formula  symmetry  case  functional  volume per atom [Å3/atom]  expt.
ScSbS2F2  Pmn21  -  r2SCAN+D3(BJ)  20.4  -
V3Ta2MoC6  P4mm  -  r²SCAN  10.0  -
Ruddlesden–Popper Sr4Ti3O10  -  -0.5% biaxial strain in the (001) plane  AM05  12.5  -
fergusonite LuNbO4  C2/c  -  r²SCAN  11.9  -
CoNi2Ge3  P4/mmm  -  PBEsol  12.3  -
Cd2Al2Se3Te2  P-3m1  -  PET-OMAD-S+D3(BJ) (machine-learned potential)  25.5  -
MnGa2Se4  I-4  -  HSE06  25.6  volume = 24.76 Å³/atom (diffraction)
BaSrBiInS5  Cmc21  -  PET-OMat-S+D3(BJ) (machine-learned potential)  25.8  -